Simulation summary

crystal & space group & case & functional & remark & result & experiment \\
\hline
Ga₂TeSe & #164 & 2D slab, 3 layers & HSE06 & doubtful & electron affinity χ 3.64 eV & - \\
SnGeSe₄ & #12 & - & MACE-MPA-0+D3(BJ) (machine-learned potential) & - & G_VRH 15.97 GPa; Young's modulus (Voigt–Reuss–Hill average) 40.41 GPa; VRH Poisson's ratio 0.265 & - \\
Al₃N₂As & - & (100)-oriented film, about 10 Å thick (on the ordered crystal's own axes), with P for the outermost As & PBE+D4 & - & electron affinity χ 3.97 eV & - \\
CaV₂As₂(112̄0) & #164 & 3.9 Å film & PBE & - & surface formation energy 1.15 J m-2 & - \\
HfSSe & P3m1 & sheet, 2 layers & HSE06@PBE & doubtful: the k-mesh, or the interpolation on it, may be too coarse & electron affinity χ 4.69 eV & - \\
L12 Fe₃Ni(111) & #221 & 8.0 Å film & vdW-DF & - & work function Φ 4.74 eV & - \\
ZrTiSiGe & #11 & - & PBEsol & - & a 5.201 Å; lattice constant b 3.703 Å; lattice parameter c 7.291 Å; density ρ 6.062 g/cc; mean nearest-neighbour distance 2.558 Å; lattice angle β of the conventional cell 110.7 degrees & - \\
In₄GaBi₅ & #119 & - & PBE & - & a 4.800 Å; lattice parameter c 33.75 Å; density ρ 6.721 g/cc; mean nearest-neighbour distance 2.922 Å; minimum nearest-neighbour distance 2.841 Å & - \\
BaSeS3 & P21/m & (001) surface, 6.8 Å film & PBEsol & - & mean nearest-neighbour distance 2.393 Å; film thickness measured between the outermost atomic centers 5.058 Å; minimum nearest-neighbour distance 2.173 Å & - \\
HfSeTe & - & neutral Te vacancy (VTe) in a sheet, under +4.8% of biaxial strain in its plane, 36-atom cell & PBE & - & work function Φ 4.55 eV & - \\
GaN & - & neutral interstitial Li atom (Liᵢ), under +2% of biaxial strain in the (0001) plane, 36-atom cell & PBEsol & - & largest host-atom relaxation distance 0.114 Å & - \\
Sn₄Ge₂PbSi & #6 & - & PBEsol & - & density of states within about 0.4 eV of the Fermi energy 0.228 states/eV per atom; E_mix (ref. Sn₂GeSi and Sn₂GePb, both P3m1) -5.813 meV/atom & - \\
AuSn & - & (101̄0)-oriented film, about 8 Å thick, with Pd for the outermost Sn & PBEsol & doubtful & mean nearest-neighbour distance 2.718 Å; vertical height h between the lowest and highest atoms 3.778 Å & - \\
PtGa & #5 & - & PBEsol & - & a 3.658 Å; lattice constant b 6.621 Å; lattice parameter c 2.780 Å; density ρ 13.06 g/cc; mean nearest-neighbour distance 2.567 Å; average distance from Pt to its 8 nearest neighbors 2.622 Å & - \\
Co₂GeSi(100) & #4 & 9.1 Å film & PBE & - & mean nearest-neighbour distance 2.335 Å; film thickness measured between the outermost atomic centers 7.769 Å; minimum nearest-neighbour distance 2.281 Å & - \\
MgCd₃Se₂Te₂(112̄0) & #156 & 4.5 Å film & PBE & - & surface formation energy 0.18 J m-2 & - \\
FeNiB₂ & #12 & neutral interstitial N atom (Nᵢ), 24-atom cell, from the pure elements & r²SCAN & doubtful: it includes the strain energy of another functional's geometry & E_f 4.36 eV & - \\
MnP-type PtGe(010) & - & 9.2 Å film & revPBE & - & calculated energy band gap 0.00 eV & bulk PtGe (Pnma): band gap = 0 eV (a metal, no gap) \\
Ga₂SeS & #156 & 2D slab, 3 layers & LDA & - & calculated energy band gap 1.35 eV & - \\
MgCuAl2 & Cmcm & Li substituting for Cu, 25% Li & r²SCAN & - & a 4.037 Å; lattice constant b 9.240 Å; lattice parameter c 7.073 Å; average distance from the impurity site to the 9 nearest atoms 2.652 Å; lattice volume change on a per-atom basis 1.935 % & - \\
Ba2SiGeO6 & P21 & - & PBEsol & - & atomic volume 16.3 Å3/atom & - \\
CdBe₄S₃Se₂(112̄0) & #160 & 3.6 Å film & r²SCAN+D4 & - & calculated minimum direct energy gap 3.626 eV & - \\
BiSbTe₃ & - & 2D slab & PBE+D3(BJ) & - & electron affinity χ 4.15 eV & - \\
Ru & - & - & PBE+rVV10L & - & density of states within about 0.2 eV of the Fermi energy 0.797 states/eV per atom & - \\
Sb₂SSeTe & #160 & 2D slab, 1 layer & PET-MAD-S 1.6+D3(BJ) (machine-learned potential) & - & cleaving energy 0.40 J m-2 & - \\
In₆TeSe₃S₂ & - & 2D slab & PBEsol & - & average in-plane Young's modulus of the sheet 50.08 N/m & - \\
InCu₃O₂(100) & #3 & 9.1 Å film & PBE & - & work function Φ 3.94 eV & - \\
TiSiC₂ & #8 & P replacing C (PC) (site 3 of 10), 1 in 20 & r²SCAN+D3(BJ) & doubtful: it includes the strain energy of another functional's geometry & ΔE_sub 1.54 eV & - \\
Sn₂GeSi₃N₈ & #5 & neutral Ge antisite on the Si site (GeSi) (site 1 of 2), 28-atom cell, from the pure elements & PBE & - & E_f 2.44 eV & - \\
AlSb & F-43m & (110) surface, 10.9 Å film & PBE & - & calculated minimum direct energy gap 1.189 eV & bulk AlSb (F-43m): smallest direct gap = 2.2 eV (Gamma-point gap) \\
GeSi₁₁ & #25 & neutral Si vacancy (VSi) (site 3 of 7), 24-atom cell & PBE & doubtful & M_tot per cell 0.219 μB; maximum atom-resolved spin moment 0.022 μB & - \\
CuFeI4 & P2/m & sheet, 2 layers & LDA & - & density of states within about 0.2 eV of the Fermi energy 1.060 states/eV per atom; electron spin polarization in an energy window around E_F -36.40 %; maximum atom-resolved spin moment 3.453 μB & - \\